Computed values

Nb₂Mo (No. 139)
functional: OFR2
remark: doubtful: it includes the strain energy of another functional's geometry
E_form: -0.10 eV/atom

BiFeB₂O₆ (No. 148)
functional: r2SCAN meta-GGA
remark: not the ground state; doubtful: two programs disagree under PBEsol
CBM effective mass: 2.21 m_e

Mg₂AuN (No. 166)
functional: MS2
N(E) within ~0.2 eV of EF: 0.175 states/eV per atom
average Fermi velocity: 6.020 10⁵ m/s

CsRbSn₂O₃ (No. 166), under 4.5 GPa pressure
functional: r2SCAN meta-GGA
remark: doubtful
⟨ε∞⟩: 4.942
direction-averaged n(0): 2.223

Al₂AgCu₅ (No. 123)
functional: HISS+SOC
theoretical E_gap: 0.00 eV

Hf2Ta2C3 (I4/mmm)
functional: SevenNet-0 (machine-learned potential)
incompressibility: 248 GPa

In₃SbTe₂ (No. 164)
functional: PET-OMat-S (machine-learned potential)
volume per atom: 30.4 Å3/atom

RbAu2PSe4 (I222), at 1.5 GPa
functional: HISS
volume per atom: 27.7 Å3/atom

ZrHf₂CN₂ (No. 44)
functional: r2SCAN+rVV10
volume per atom: 12.0 Å3/atom

Ti₄SeS (No. 187), fixed Hf₄SeS cell
functional: r2SCAN meta-GGA
remark: doubtful: the average over energy may be far from the value at the Fermi level itself, and can even change the other way
N(E) within ~0.2 eV of EF: 0.931 states/eV per atom

Sr₂NiCu (No. 160)
functional: DFT (PBEsol)
frequency of the lowest Γ-point optical mode (negative values denote imaginary frequencies): 75.06 1/cm

GeCu2O4 (C2/c), +2.4% uniaxial strain along [100]
functional: HSE06 hybrid DFT
theoretical direct band gap: 3.754 eV
largest atomic spin magnetic moment: 0.767 Bohr magnetons
E(ε) − E(0): 5.181 meV/atom
tension-positive uniaxial stress: 6.440 GPa
measured: unstrained GeCu2O4 (I41/amd): ordered moment 0.89 μB (for Cu, 2 K, neutron powder diffraction)

In₅As₄Sb (No. 82)
functional: DFT (PBEsol)
frequency of the lowest Γ-point optical mode (negative values denote imaginary frequencies): 52.30 1/cm

Mg₂CdHgTe₄ (No. 156), +2% (0001) biaxial strain, out-of-plane dimension fixed
functional: SevenNet-l3i5+D3(BJ) (machine-learned potential)
E(ε) − E(0): 6.674 meV/atom
avg. in-plane stress (+ = tension): 1.500 GPa

MgIn₂Te₄ (No. 111)
functional: DFT (PBEsol)
remark: without LO-TO splitting
highest optical phonon frequency at Γ: 262 1/cm

A15 Ta₃Sn, biaxially strained by -1.2% in the (001) plane
functional: HSE12s
N(E) within ~0.2 eV of EF: 0.831 states/eV per atom
E(ε) − E(0): 7.150 meV/atom
avg. in-plane stress (+ = tension): -4.946 GPa